{"compound": "orthorhombic Ca2AgAuCu2Si4", "space_group": "C222", "method": "DFT-PBEsol", "V/N [Å^3/atom]": 17.2}
{"compound": "ScRhTe", "space_group": "F-43m", "system": "+2.25% biaxial strain in the (001) plane", "method": "TPSSh", "V/N [Å^3/atom]": 21.0}
{"compound": "tetragonal AgCuZnSiS4", "space_group": "I-4", "method": "DFT (r2SCAN)", "V/N [Å^3/atom]": 19.3}
{"compound": "YTiB4", "space_group": "Immm", "method": "SevenNet-0 (machine-learned potential)", "V/N [Å^3/atom]": 10.2}
{"compound": "triclinic CF5NS2", "space_group": "P-1", "system": "external pressure of 4 GPa", "method": "HSE06+D3(BJ)", "V/N [Å^3/atom]": 12.4, "lab value": "CF5NS2 (P-1) at ambient pressure: volume 15.72 Å³/atom (diffraction)"}
{"compound": "monoclinic SiBr2Cl", "space_group": "C2/m", "system": "external pressure of 1.5 GPa", "method": "MACE-MPA-0+D3(BJ) (machine-learned potential)", "V/N [Å^3/atom]": 30.5}
{"compound": "tetragonal Mo8Al3B", "space_group": "P422", "method": "DFT (LDA)", "V/N [Å^3/atom]": 14.1}
{"compound": "trigonal Hg4SSeTe2", "space_group": "P3m1", "method": "Stillinger-Weber (force field)", "V/N [Å^3/atom]": 29.9}
{"compound": "BaSi6N8O", "space_group": "Imm2", "system": "at 9 GPa", "method": "DFT (r2SCAN)", "V/N [Å^3/atom]": 11.4}
{"compound": "triclinic Na3LiSn2O6", "space_group": "P1", "method": "DFT-PBEsol", "V/N [Å^3/atom]": 14.1}
{"compound": "trigonal YAlN2", "space_group": "P3m1", "method": "DFT-PBEsol", "V/N [Å^3/atom]": 14.1}
{"compound": "post-perovskite CaSnO3", "method": "rigid-ion Morse (force field)", "V/N [Å^3/atom]": 12.2, "lab value": "CaSnO3 (Pm-3m): volume 10.97 Å³/atom (diffraction)"}
{"compound": "rhombohedral RbAuF6", "space_group": "R-3", "method": "DFT (r2SCAN)", "V/N [Å^3/atom]": 15.9}
{"compound": "monoclinic Sc2O3", "space_group": "C2/m", "method": "DFT (r2SCAN)", "V/N [Å^3/atom]": 12.0, "lab value": "Sc2O3 (Ia-3): volume 11.89 Å³/atom (296 K, diffraction)"}
{"compound": "PtCu3", "space_group": "Pm-3m", "system": "+2.4% biaxial strain in the (001) plane", "method": "PBEsol+SOC", "V/N [Å^3/atom]": 12.4}
{"compound": "RbZnGaBr6", "space_group": "P312", "method": "DFT-PBEsol", "V/N [Å^3/atom]": 32.6}
{"compound": "zinc-blende InN", "system": "uniaxial [111] strain of +1.2%", "method": "GFN1-xTB (tight binding)", "V/N [Å^3/atom]": 17.5, "lab value": "unstrained InN (P63mc): volume 15.39 Å³/atom (diffraction)"}
{"compound": "GeSb2S4", "space_group": "R-3m", "method": "rVV10", "V/N [Å^3/atom]": 24.0}
{"compound": "HgZn3Se4", "space_group": "R3m", "method": "Stillinger-Weber (force field)", "V/N [Å^3/atom]": 24.0}
{"compound": "cubic Ca2PtPd", "space_group": "Fm-3m", "method": "DFT (r2SCAN)", "V/N [Å^3/atom]": 21.0}
{"compound": "In4Al2NP5", "space_group": "Pm", "method": "rev-vdW-DF2", "V/N [Å^3/atom]": 22.5}
{"compound": "cubic LiAuTe", "space_group": "F-43m", "method": "DFT-PBEsol", "V/N [Å^3/atom]": 21.9}
{"compound": "cubic ScZrGe4", "space_group": "F-43m", "method": "DFT (LDA)", "V/N [Å^3/atom]": 17.7}
{"compound": "monoclinic VAu5", "space_group": "P2/m", "system": "(001) biaxial strain, ε = +1.5%", "method": "HSEsol", "V/N [Å^3/atom]": 17.0}
{"compound": "triclinic KSnS3", "space_group": "P-1", "method": "DFT-PBEsol", "V/N [Å^3/atom]": 27.2}
{"compound": "orthorhombic Ti3TaNb2W3Al3", "space_group": "Imm2", "system": "(001) biaxial strain, ε = +2%", "method": "N12", "V/N [Å^3/atom]": 16.3}
{"compound": "tetragonal TaAs", "space_group": "I41md", "system": "uniaxial [001] strain of +1.5%", "method": "AM05", "V/N [Å^3/atom]": 17.1}
{"compound": "Ti2Rh", "space_group": "I4/mmm", "method": "DFT-PBEsol", "V/N [Å^3/atom]": 14.9}
{"compound": "Ga2SnTe", "space_group": "I-42d", "method": "TM", "V/N [Å^3/atom]": 29.3}
{"compound": "LT-ZrMo2O8", "system": "uniaxial [001] strain of -2%", "method": "PET-MAD-S 1.6 (machine-learned potential)", "V/N [Å^3/atom]": 18.0, "lab value": "unstrained ZrMo2O8 (Pmn21): volume 17.87 Å³/atom (diffraction)"}
{"compound": "Ba2In2O5", "space_group": "P4/mmm", "method": "DFT (LDA)", "V/N [Å^3/atom]": 15.7, "lab value": "Ba2In2O5 (Ima2): volume 16.97 Å³/atom (diffraction)"}
{"compound": "tetragonal Cs2Na2Mg4As3P", "space_group": "I4mm", "system": "external pressure of 8 GPa", "method": "DFT (r2SCAN)", "V/N [Å^3/atom]": 23.1}